Computed values

Q: What does rVV10 give for Ti4Ni2O (space group Fd-3m, cubic)?
A: The mean atomic volume is 13.1 Å³/atom.
Experimentally, it has a volume of 12.98 Å³/atom (diffraction).

Q: What does optB86b-vdW give for Ba2In2Se5 (space group Pbca, orthorhombic)?
A: The mean atomic volume is 30.6 Å³/atom.
In experiments on it, the volume is 30.57 Å³/atom (diffraction).

Task: estimate the BLYP result for chalcopyrite AgAlSe2.
Answer: mean atomic volume 26.7 Å³/atom
In the lab, it shows a volume of 23.83 Å³/atom (diffraction).

Task: estimate the HSE06 result for BaV2O6·H2O (space group P212121).
Answer: mean atomic volume 14.0 Å³/atom

Task: estimate the r²SCAN+D3 result for monoclinic Cu2GeS3 (space group Cc).
Answer: mean atomic volume 18.0 Å³/atom

Task: estimate the r²SCAN result for pyrite-type RhSe2.
Answer: mean atomic volume 18.4 Å³/atom
When it is measured, the volume is 17.84 Å³/atom (diffraction).

Task: estimate the SCAN result for B2 YIr (space group Pm-3m, cubic).
Answer: mean atomic volume 19.6 Å³/atom
Measurements on it find a volume of 19.65 Å³/atom (diffraction).

Task: estimate the r²SCAN result for LiBH4 (space group Pnma).
Answer: mean atomic volume 8.6 Å³/atom

Task: estimate the MS2 result for perovskite NdScO3.
Answer: mean atomic volume 12.8 Å³/atom
Measurements on NdScO3 (Pnma) find a volume of 12.91 Å³/atom (diffraction).

Q: What does MS2 give for LaRh (space group Cmcm)?
A: The mean atomic volume is 22.9 Å³/atom.

Q: What does rev-vdW-DF2 give for Mn5Si3O12 garnet?
A: The mean atomic volume is 10.3 Å³/atom.
In the lab, it shows a volume of 10.40 Å³/atom (diffraction).

Task: estimate the BEEF-vdW result for RbBO2 (space group R-3c, rhombohedral).
Answer: mean atomic volume 17.4 Å³/atom
In the lab, RbBO2 (R-3c) shows a volume of 16.12 Å³/atom (293 K, diffraction).

Q: What does HSE06+D3 give for oldhamite (CaS)?
A: The mean atomic volume is 22.0 Å³/atom.
Measurements on it find a volume of 23.03 Å³/atom (diffraction).

Q: What does rev-vdW-DF2 give for BeBr2 (space group Ibam, orthorhombic)?
A: The mean atomic volume is 26.3 Å³/atom.
In experiments on it, the volume is 26.77 Å³/atom (diffraction).

Q: What does r²SCAN give for paramelaconite (Cu4O3) (remark: in a magnetic state that probably isn't this functional's lowest, since another run in it finds one of lower formation energy)?
A: The mean atomic volume is 11.9 Å³/atom.
Measurements on Cu4O3 (I41/amd) find a volume of 12.09 Å³/atom (diffraction).

Task: estimate the MACE-MPA-0 (a learned potential that was trained on PBE), at its own relaxed structure and not DFT's result for B1 NaF.
Answer: mean atomic volume 13.3 Å³/atom
Experiment gives NaF (Fm-3m) a volume of 12.49 Å³/atom (341 K, diffraction).